Computed values

Crystal, Symmetry, System, experiment, Theory, Mean atomic volume [Å3/atom]
ordered In0.25Ga0.75S, "P3m1, no. 156", -, -, PBE+D3(BJ), 23
cubic SrTiO3, Pm-3m, +1.2% uniaxial strain along [111], unstrained SrTiO3 (Pm-3m): volume 11.91 Å³/atom (diffraction), SevenNet-0 (machine-learned potential), 12
RuIrO4, "Cmmm, no. 65", "biaxial ε∥ = -0.8%, (010) plane", -, DFT (PBEsol), 10
Sr2SnHfO6, "P4/mmm, no. 123", -, -, MACE-MPA-0 (machine-learned potential), 14
ordered Cd0.2Zn0.8S, "R3m, no. 160", uniaxial [0001] strain of +2.25%, -, Stillinger-Weber (force field), 21
ordered Nb0.5Ta0.5Si, "Pmm2, no. 25", -, -, DFT (PBEsol), 16
Ru3Ni, "Pmmm, no. 47", "biaxial ε∥ = -1%, (001) plane", -, MACE-MPA-0 (machine-learned potential), 13
PtRuGeSi, P21, -, -, PET-OMat-S (machine-learned potential), 14